Simulation summary

Calculations on Sr2TiMoO6 (space group I4/m, tetragonal) (under biaxial strain of +2% in the (110) plane) with DFT-PBEsol yield a net magnetic moment of 0.00 μB/atom.
With DFT-PBE, we obtain for Sn2NbTiO6 (space group I4mm, tetragonal) (remark: doubtful: it includes the strain energy of another functional's geometry) a formation energy of -2.05 eV/atom.
Calculations on Mg2CdZnSe4 (space group P4/mmm) with DFT-r2SCAN yield a volume of 20.9 Å³/atom.
With PBE+U, we obtain for EuPt4Ge12 (space group Im-3) a volume of 19.7 Å³/atom.
Calculations on tetragonal lanthanum oxyfluoride with DFT-PBE yield a volume of 16.4 Å³/atom. Measurements on it find a volume of 16.32 Å³/atom (diffraction).
Calculations on ordered CdSe0.4Te0.6 (space group C2/m, monoclinic) with PET-OMAD-S (machine-learned potential) yield a formation energy of -0.33 eV/atom.
With DFT-PBEsol, we obtain for Fe3Se4 (triiron tetraselenide) (space group C2/m, monoclinic) (under biaxial strain of +1.6% in the (010) plane) a net magnetic moment of 0.59 μB/atom. Experimentally, unstrained Fe3Se4 (C2/m) has a saturation moment per atom of 0.09857 μB (experimental value quoted from Adachi 1961).
Calculations on LaOH (space group Fddd, orthorhombic) (12 GPa) with DFT-HSE06 yield a calculated smallest direct gap of 3.087 eV.